Calculated properties

Compound	Space group	Case	Functional	Remark	Result	observed
Ti3CN2	Cmmm	-	PET-OMat-S (machine-learned potential)	-	V/N 10 Å3/atom	-
Cs2FBr	P4/mbm	-	SevenNet-0 (machine-learned potential)	-	incompressibility 14 GPa	-
MgSnAs2	R3m	-1.5% uniaxial strain along [11-20]	PBEsol	-	average lateral strain 0.514 %	-
tin	Fm-3m	-2.4% uniaxial strain along [111]	PW91	-	near-Fermi-level density of states (DOS, window half-width ≈ 0.2 eV) 0.529 states/eV per atom; mean Fermi velocity ⟨vF⟩ 14.90 10⁵ m/s	-
ZrMoN2	P-6m2	-0.5% uniaxial strain along [1-100]	PET-OMAD-S (machine-learned potential)	-	V/N 11 Å3/atom	-
TiWO5	Cc	-	PET-MAD-S 1.6 (machine-learned potential)	-	V/N 11 Å3/atom	-
aluminum sulfide	R-3c	+1.5% biaxial strain in the (0001) plane	PET-MAD-S 1.6 (machine-learned potential)	without LO-TO splitting	highest Γ-point phonon frequency 412 1/cm	-
In2Ga2P3Sb	Cm	-	SevenNet-l3i5 (machine-learned potential)	-	lowest q = 0 optical phonon frequency ν_opt (minus sign if imaginary) 51.99 1/cm	-
VNi2Si	Fm-3m	-	AM05+SOC	-	near-Fermi-level density of states (DOS, window half-width ≈ 0.2 eV) 0.849 states/eV per atom; mean Fermi velocity ⟨vF⟩ 2.812 10⁵ m/s	-
ordered PdGe0.25Si0.75	Pm	+2.4% biaxial strain in the (001) plane	PET-OMat-S (machine-learned potential)	-	E(ε) − E(0) 9.223 meV/atom; average in-plane normal stress (+ tensile, − compressive) 3.965 GPa	-
HfTaN2	P-6m2	+1.5% uniaxial strain along [0001]	PBE	-	near-Fermi-level density of states (DOS, window half-width ≈ 0.2 eV) 0.303 states/eV per atom; mean Fermi velocity ⟨vF⟩ 5.018 10⁵ m/s; E(ε) − E(0) 3.853 meV/atom; uniaxial tensile stress (negative in compression) 7.901 GPa	-
ordered Sn0.25Si0.25Ge0.5	P-4m2	+3.6% uniaxial strain along [001]	GFN1-xTB (tight binding)	-	lowest q = 0 optical phonon frequency ν_opt (minus sign if imaginary) 31.88 1/cm	-
LaYAl2O6	Pm	-	SCAN	-	electron band mass 0.52 m0	-
ordered WSe1.75Te0.25	Cm	-	GFN1-xTB (tight binding)	doubtful	electron band mass 0.57 m0	-
ordered InP0.25As0.5Sb0.25	Pmm2	-	PET-OMAD-S (machine-learned potential)	-	incompressibility 52 GPa	-
3R graphite (carbon)	-	+2% biaxial strain in the (0001) plane, other dimensions held	LDA	-	E(ε) − E(0) 23.87 meV/atom; average in-plane normal stress (+ tensile, − compressive) 24.64 GPa	-
Y3AsSe3	R3m	-	PBEsol	-	enthalpy of formation -1.1 eV per atom	-
ordered Cs0.5K0.5HF2	I422	+2.4% biaxial strain in the (001) plane, other dimensions held	PBEsol	-	average nearest-neighbor distance ⟨dNN⟩ 1.611 Å; minimum distance from Cs to its nearest neighbors 2.990 Å; largest Cs–ligand distance in the first coordination shell 2.990 Å	-
ordered SnS1.6Se0.4	P-3m1	-	PBE0@PBE	-	computed bandgap energy 2.1 eV	SnS1.6Se0.4 (alloy, P-3m1): band gap 1.9 eV (300 K, piezoreflectance)
perovskite KZnF3	Pm-3m	-2% uniaxial strain along [001]	PBEsol	-	total (electronic + ionic) dielectric constant 10	unstrained KZnF3 (Pm-3m): static permittivity 8.6 (single crystal, infrared reflectivity at room temperature)
In6PN5	P31m	-	PET-OMAD-S (machine-learned potential)	-	lowest q = 0 optical phonon frequency ν_opt (minus sign if imaginary) 73.08 1/cm	-
BiSc3Se2Te4	R3m	-	optB88-vdW	doubtful: it includes the strain energy of another functional's geometry	enthalpy of formation -1.2 eV per atom	-
SrFe2Bi2	Pm	-	PBE	-	net magnetization 0.0 μ_B/atom	-
NbAsO5	P4/nmm	+2% uniaxial strain along [110], other dimensions held	PBE	-	electron band mass 0.49 m0	-
LaHfNO2	Pmma	on the lattice of LaTiNO2	r²SCAN	-	hole effective mass mh* harmonically averaged over directions 0.545 m0	-
MoRu3	Pm-3m	-	r2SCAN+rVV10	-	near-Fermi-level density of states (DOS, window half-width ≈ 0.2 eV) 0.868 states/eV per atom; mean Fermi velocity ⟨vF⟩ 5.211 10⁵ m/s; Voigt–Reuss–Hill shear modulus 175.4 GPa; Hill Young's modulus EH 446.4 GPa; C11 475.5 GPa; C12 252.3 GPa	-
Mo2ReS5Se	-	nanosheet, +2% uniaxial strain along a shortest lattice vector, other dimensions held	PBEsol	-	computed bandgap energy 0.0 eV	-
rutile nickel fluoride	-	+1.6% biaxial strain in the (001) plane	PBE	-	electron band mass 2.15 m0	-
MgCoGeO4	Imma	+1% biaxial strain in the (010) plane, other dimensions held	HSE06	-	net magnetization 0.0 μ_B/atom	-
ordered K0.5Na0.5AlTe2	I422	-3% uniaxial strain along [001]	vdW-DF-cx	-	V/N 30 Å3/atom	-
calcium hydride fluoride	F-43m	on the lattice of CdHF	GW (G0W0@PBE)	-	computed direct band gap 8.633 eV	-
WVSb2	P-6m2	-	PBE	-	ρ 10.17 g/cm³; average nearest-neighbor distance ⟨dNN⟩ 2.717 Å; lattice parameter a 3.515 Å; lattice parameter c 7.299 Å; average distance from the V site to its 6 nearest neighbors 2.705 Å	-